Simulation summary

Li3VO3 (R3m) by DFT-r2SCAN → calculated smallest direct band-gap energy Eg,dir 1.01 eV
Ta2O5 (I41/amd) by DFT-HSE06 → calculated smallest direct band-gap energy Eg,dir 4.31 eV; vs measured: Ta2O5 (Amm2): band gap 4.0 eV (powder, diffuse reflectance)
KGe2SbTe4 (C2/m, No. 12) by r2SCAN+rVV10 → calculated smallest direct band-gap energy Eg,dir 0.59 eV
SrSn2Se4 (Ama2) by DFT-HSE06 → calculated smallest direct band-gap energy Eg,dir 1.98 eV
SrGeN2 (I-42d, No. 122) by DFT-HSE06 → calculated smallest direct band-gap energy Eg,dir 3.91 eV
SiAsH (P21/m, No. 11) by HSE06+D3 → calculated smallest direct band-gap energy Eg,dir 1.72 eV, ρ_calc 3.27 g/cm^3, energy above the lowest-energy combination of other phases 96 meV atom⁻¹
K2GeTe3 (P-1, No. 2) by r2SCAN+rVV10 → calculated smallest direct band-gap energy Eg,dir 1.20 eV
hexagonal Na3Sb (P63/mmc, No. 194) by DFT-r2SCAN → calculated smallest direct band-gap energy Eg,dir 0.98 eV; vs measured: band gap 1.1 eV (hexagonal, Na3As type, n-type)
RbAsCl6 (R-3, No. 148) by DFT-HSE06 → calculated smallest direct band-gap energy Eg,dir 2.46 eV
SnInNaTe4 (I-4, No. 82) by DFT-HSE06 → calculated smallest direct band-gap energy Eg,dir 2.22 eV
BiSr2SbO6 (R-3, No. 148) by DFT-HSE06 → calculated smallest direct band-gap energy Eg,dir 4.09 eV
CsAg3Te2 (C2/m) by DFT-HSE06 → calculated smallest direct band-gap energy Eg,dir 1.10 eV
ScOCl (R-3m, No. 166) by DFT-HSE06 → calculated smallest direct band-gap energy Eg,dir 6.00 eV
BaGeTe2 (R-3m, No. 166) by DFT-r2SCAN → calculated smallest direct band-gap energy Eg,dir 1.88 eV, calculated band gap with SOC 1.55 eV
TaCuNa2O4 (P2/c, No. 13) by DFT-r2SCAN → calculated smallest direct band-gap energy Eg,dir 2.82 eV
GaSrSbO (R3m, No. 160) by DFT-HSE06 → calculated smallest direct band-gap energy Eg,dir 1.75 eV
MnPbTeI2 (P3m1, No. 156) by DFT-HSE06 → calculated smallest direct band-gap energy Eg,dir 2.43 eV
SrCuTeF (P4/nmm) by DFT-HSE06 → calculated smallest direct band-gap energy Eg,dir 2.52 eV
high-temperature cubic RbClO4 by DFT-HSE06 → calculated smallest direct band-gap energy Eg,dir 7.24 eV
Hg3TiMoO2F8 (P1) by DFT-HSE06 → calculated smallest direct band-gap energy Eg,dir 3.42 eV
ZnIO3Cl (R3, No. 146) by DFT-HSE06 → calculated smallest direct band-gap energy Eg,dir 5.58 eV
GeTe2 (I-42d, No. 122) by DFT-HSE06 → calculated smallest direct band-gap energy Eg,dir 1.59 eV
Ti2LaNaO6 (R32, No. 155) by DFT-HSE06 → calculated smallest direct band-gap energy Eg,dir 3.71 eV
Cr2UO6 (P-31m) by DFT-r2SCAN → calculated smallest direct band-gap energy Eg,dir 0.88 eV
Tl2Cu2TiSe4 (P42/mcm) by DFT-HSE06 → calculated smallest direct band-gap energy Eg,dir 1.91 eV
ZrCuSiAs-type MnLaAsO by DFT-HSE06 → calculated smallest direct band-gap energy Eg,dir 1.77 eV; vs measured: band gap 1.1 eV (ZrCuSiAs type, approximate value)
TlSbS2 (R-3m, No. 166) by optB86b-vdW → calculated smallest direct band-gap energy Eg,dir 0.08 eV; vs measured: TlSbS2 (P-1): smallest direct gap 1.69 eV (300 K, reflectivity)
SmKTe2 (R-3m, No. 166) by r2SCAN+rVV10 (remark: 4f levels left out) → calculated smallest direct band-gap energy Eg,dir 2.34 eV
yavapaiite-type BaSnP2O8 by DFT-HSE06 → calculated smallest direct band-gap energy Eg,dir 6.11 eV; vs measured: optical gap 3.65 eV (UV absorption edge, UV-Vis absorption)
Tl3VSe4 (I-43m) by r2SCAN+rVV10 → calculated smallest direct band-gap energy Eg,dir 1.76 eV
NaN3 (Pmmn) by DFT-HSE06 → calculated smallest direct band-gap energy Eg,dir 5.83 eV, ρ_calc 1.92 g/cm^3, energy above the lowest-energy combination of other phases 18 meV atom⁻¹; vs measured: NaN3 (F5_1, trigonal, R-3m): density 1.846 g/cm³
KBaI3 (Pnma) by r2SCAN+rVV10 → calculated smallest direct band-gap energy Eg,dir 3.81 eV